With r2SCAN, we obtain for TiCuSi (P4/nmm) a formation energy from the elements of -0.56 eV/atom.
With LDA, we obtain for LiIr2Pt2 (P-3m1) a formation energy from the elements of -0.20 eV/atom.
With r²SCAN+rVV10, we obtain for Cu16Cd7AlSn7MoTe24Se8 (Cm) a formation energy from the elements of -0.26 eV/atom.
With r2SCAN, we obtain for hexagonal PtPb a formation energy from the elements of -0.31 eV/atom. Measurements on it find a formation enthalpy of -69 kJ/mol, or -0.36 eV per atom (give or take 0.034, by direct synthesis calorimetry).
With r2SCAN, we obtain for MgTaRu2 (Fm-3m) a formation energy from the elements of -0.39 eV/atom.
With r2SCAN, we obtain for Zr3Ta2N6 (R-3m) a formation energy from the elements of -1.37 eV/atom.
Calculations on beta-HfMo2O8 (C2/c) with r2SCAN yield a formation energy from the elements of -2.55 eV/atom.
With PBEsol, we obtain for PdAl3 (P63/mmc) a formation energy from the elements of -0.35 eV/atom.
With r²SCAN+U, we obtain for SrLa15Ni8O24F16 (P1) a formation energy from the elements of -3.31 eV/atom.
Calculations on MnAg5In2 (Pmm2) with r2SCAN yield a formation energy from the elements of -0.04 eV/atom.
Calculations on NaCuSe (P4/nmm) with r2SCAN yield a formation energy from the elements of -0.72 eV/atom.
Calculations on Sn4Ir3O14 (Cmmm) with r2SCAN yield a formation energy from the elements of -1.45 eV/atom.
With r²SCAN+rVV10, we obtain for Cs4MgAl6F24 (R-3m) a formation energy from the elements of -3.75 eV/atom.
Calculations on V6CN (C2/c) with r2SCAN yield a formation energy from the elements of -0.58 eV/atom.
Calculations on Sr3Bi4O9 (P3) with r²SCAN+rVV10 yield a formation energy from the elements of -1.92 eV/atom.
Calculations on AgZn6AlTe2S6 (Pmn21) with r2SCAN yield a formation energy from the elements of -0.83 eV/atom.
With HSE06, we obtain for Mn11CrSe12 (C2/m) a formation energy from the elements of -1.02 eV/atom.
Calculations on Ta4Ag3Al4C2 (P-3m1) with r2SCAN yield a formation energy from the elements of -0.37 eV/atom.
Calculations on Li3Zn4VS8 (P-4) with r2SCAN yield a formation energy from the elements of -1.07 eV/atom.
With r2SCAN, we obtain for Ni3Ga3Al (Ia-3d) a formation energy from the elements of -0.47 eV/atom.
Calculations on Nb2In2C (P6_3/mmc) with r²SCAN+rVV10 yield a formation energy from the elements of -0.44 eV/atom.
Calculations on Mo6Os7Pt2N3 (Cm) with r2SCAN yield a formation energy from the elements of -0.22 eV/atom.
Calculations on BiMo2O7F (P-1) with r²SCAN+rVV10 yield a formation energy from the elements of -2.06 eV/atom.
With r2SCAN, we obtain for MnFe4Hg (Cmcm) a formation energy from the elements of 0.06 eV/atom.